| Crystal | Space group | System | observed | Functional | Remark | Calculated band gap [eV] |
|---|---|---|---|---|---|---|
| Mo$_{2}$WS$_{4}$Se$_{2}$ | P3m1, trigonal | - | - | mBEEF | - | 0.54 |
| C15H10O2 | P-1 | at 2 GPa | - | optB86b-vdW | - | 1.48 |
| SrCuTeF | P4/nmm | - | - | DFT-LDA | - | 1.41 |
| AlInScLi | Pmmm, orthorhombic | - | - | vdW-DF | - | 0.00 |
| PtP$_{2}$O$_{2}$ | R-3m, rhombohedral | - | - | rSCAN | - | 0.00 |
| Al$_{4}$Pt$_{2}$V | R-3m, rhombohedral | - | - | HSE | not the ground state | 0.00 |
| C$_{18}$H$_{12}$N$_{4}$ | P-1, triclinic | 0.5 GPa | - | DFT-LDA | - | 1.52 |
| Bi$_{3}$La$_{4}$Te | P2/c, monoclinic | - | - | HISS | - | 0.00 |
| Sc2VAsO8 | I-4 | +2% uniaxial strain along [001], other dimensions held | - | GGA-PBEsol | - | 2.50 |
| SiBi$_{4}$Te$_{7}$ | P-3m1, trigonal | ε$_{biax}$ = +0.75% in the (0001) plane | - | EV93 | - | 0.70 |
| AuNi2InSn4 | P-3m1 | +1% biaxial strain in the (11-20) plane | - | HSE | - | 0.00 |
| Sr3SiO | Pm-3m | on the lattice of Ca3SiO | Sr3SiO (Pnma): optical gap 0.84 eV (from a Tauc plot for a direct gap, at room temperature, by diffuse reflectance, on a pressed powder) | HSEsol | - | 0.00 |
| C$_{10}$H$_{7}$N$_{3}$ | P-1, triclinic | - | - | r2SCAN+D3(BJ) | - | 2.41 |
| cadmium stannate (Cd$_{2}$SnO$_{4}$) | C2/m, monoclinic | - | - | r2SCANh | - | 1.71 |
| Ba5Sr3Ca2Zn2 | I4mm | I4mm order with 29% unlike pairs | - | r2SCAN+SOC | - | 0.00 |
| FeNa$_{2}$GeS$_{4}$ | C2, monoclinic | parallel spin alignment | - | HSE | - | 2.64 |
| Pu$_{3}$Ge | P4mm, tetragonal | - | - | HSE12s | - | 0.00 |
| tetragonal silver gallium sulfide | - | - | band gap 2.7 eV (300 K, thermal gap) | WC | - | 0.96 |
| Al$_{4}$GaN$_{2}$P$_{3}$ | R3m, rhombohedral | +1.6% (10-10) biaxial strain, out-of-plane dimension fixed | - | r²SCAN | - | 0.00 |
| indium gallium zinc oxide (ZnInGaO$_{4}$) | Imma, orthorhombic | - | ZnInGaO4 (R-3m): band gap 3.5 eV (single crystal) | HSE | - | 3.35 |
| antifluorite Mg2Ge | Fm-3m | - | band gap 0.57 eV (0 K, indirect) | HSE06@PBE | - | 0.53 |
| Zn$_{3}$Cd$_{2}$STe$_{4}$ | R3m, rhombohedral | +6.75% shear deformation between [1-100] and [11-20] | - | HSE | - | 1.04 |
| sodium bismuth titanate (NaBiTi$_{2}$O$_{6}$) | C2/m, monoclinic | - | NaBiTi2O6 (alloy, R3c): band gap 3.26 eV (diffuse reflectance) | HISS | - | 4.56 |
| SnIn$_{2}$CdAs$_{3}$P | Cm, monoclinic | Cm site ordering, fraction of unlike pairs = 50% | - | GGA-PBEsol | - | 0.00 |
| SnIrHf | P-62m, hexagonal | - | - | HSE | - | 0.00 |
| silver orthovanadate (Ag$_{3}$VO$_{4}$) | P-43m, cubic | lattice fixed to that of Ag$_{3}$PO$_{4}$ | - | AM05 | - | 0.17 |
| 1T-hafnium ditelluride | P-3m1, trigonal | +0.8% uniaxial strain parallel to [11-20] | - | DFT-LDA | - | 0.00 |
| AlIn$_{4}$P$_{2}$Sb$_{3}$ | C2, monoclinic | - | - | HSE | - | 0.90 |
| Ti$_{2}$MgN | C2/m, monoclinic | lattice fixed to that of MgZr$_{2}$N | - | HSE | - | 0.00 |
| carbon disulfide (CS$_{2}$) | P6$_{3}$/mmc, hexagonal | 1.5 GPa | - | r2SCAN+D3(BJ) | - | 0.00 |
| lanthanum antimonide (LaSb) | P4/mmm, tetragonal | - | LaSb (NaCl type, Fm-3m): band gap 0 eV (a metal, no gap) | rSCAN | - | 0.00 |
| SnCoCuSe$_{4}$ | Imma, orthorhombic | - | - | HSE12s | - | 0.58 |